SnSi3S8 [C2] by r2SCAN (remark: doubtful: it includes the strain energy of another functional's geometry) -> formation energy -0.7 eV/atom
Ti₃Ni₃Cd₂Si [No. 38] by r2SCAN -> formation energy -0.3 eV/atom
La₂Pd₂Cd [No. 127] by MACE-MPA-0 (machine-learned potential) -> formation energy -0.8 eV/atom
orthorhombic NiGe [Pnma] by revPBE (remark: doubtful: it includes the strain energy of another functional's geometry) -> formation energy -0.3 eV/atom
ScInO3 [R32] by TPSS -> formation energy -2.6 eV/atom
SiGeC₂O₈ [No. 1] by PBE -> formation energy -1.4 eV/atom
In₂Ga₂Se₃Te [No. 156] by MACE-MPA-0+D3(BJ) (machine-learned potential) -> formation energy -0.5 eV/atom
In₄SbP₃ [No. 215] by LDA -> formation energy -0.1 eV/atom
AlNbTe₄ [No. 10], 2D sheet, 1 layer thick by PBE+D3(BJ) -> formation energy -0.2 eV/atom
LaGaO₃ [No. 74] by PBE+D3 -> formation energy -2.8 eV/atom
CoGa₃ [No. 136] by PBEsol -> formation energy -0.3 eV/atom [expt.: formation enthalpy -117.6 kJ/mol (powder, 298 K, direct synthesis calorimetry)]
hexagonal NiTe by PET-OMat-S (machine-learned potential) -> formation energy -0.2 eV/atom [expt.: formation enthalpy -37.6 kJ/mol (NiAs type, 298 K)]
PtPdGeSi [No. 11] by RPBE (remark: doubtful: it includes the strain energy of another functional's geometry) -> formation energy -0.5 eV/atom
Si6C3Sn2Ge [Cm] by PBE -> formation energy 0.4 eV/atom
Ba₃Al₂Si₂ [No. 71] by MACE-MPA-0 (machine-learned potential) -> formation energy -0.4 eV/atom
CsK₃Ag₂Bi₂ [No. 6] by r2SCAN (remark: doubtful: it includes the strain energy of another functional's geometry) -> formation energy -0.4 eV/atom
TiW₂ [No. 65] by rev-vdW-DF2 (remark: doubtful: it includes the strain energy of another functional's geometry) -> formation energy 0.0 eV/atom
Hf6FeSb2 [P-62m] by SCAN -> formation energy -0.5 eV/atom
MoGe₂ [No. 62] by PBEsol -> formation energy -0.2 eV/atom
AlIn₂GaN₄ [No. 8] by revPBE+D3(BJ) (remark: doubtful: it includes the strain energy of another functional's geometry) -> formation energy -0.4 eV/atom
FePtGeSi [No. 4] by MACE-MPA-0 (machine-learned potential) -> formation energy -0.3 eV/atom
TiO₂ [No. 139] by LDA -> formation energy -3.3 eV/atom [expt.: TiO2 (rutile, P42/mnm): formation enthalpy -218 kcal/mol (298 K)]
Pb₂TiSnO₆ [No. 225] by revPBE -> formation energy -1.8 eV/atom
In₂Ga₂Te₃S [No. 160] by MACE-MPA-0+D3(BJ) (machine-learned potential) -> formation energy -0.3 eV/atom
Fe₃CoNi₈ [No. 47] by SCAN (remark: doubtful: it includes the strain energy of another functional's geometry) -> formation energy -0.1 eV/atom
Cs₂Mg₂BrCl₂I₃ [No. 6] by MACE-MPA-0 (machine-learned potential) -> formation energy -1.7 eV/atom
CoPd₂Ni₂ [No. 107] by PET-OMat-S (machine-learned potential) -> formation energy 0.0 eV/atom
BiSbS₃ [No. 160] by LDA (remark: doubtful: it includes the strain energy of another functional's geometry) -> formation energy -0.4 eV/atom
Bi₈O₈Te₃Se [No. 12] by r²SCAN+D4 -> formation energy -1.0 eV/atom
BaSrCa₈ [No. 83] by PBE (remark: doubtful: it includes the strain energy of another functional's geometry) -> formation energy 0.0 eV/atom
NiPS₃ [No. 12], 2D sheet, 1 layer thick by LDA (remark: not the ground state; doubtful: it includes the strain energy of another functional's geometry) -> formation energy -0.3 eV/atom
InSn₃ [No. 225] by r2SCAN (remark: doubtful: the k-mesh, or the interpolation on it, may be too coarse) -> formation energy 0.2 eV/atom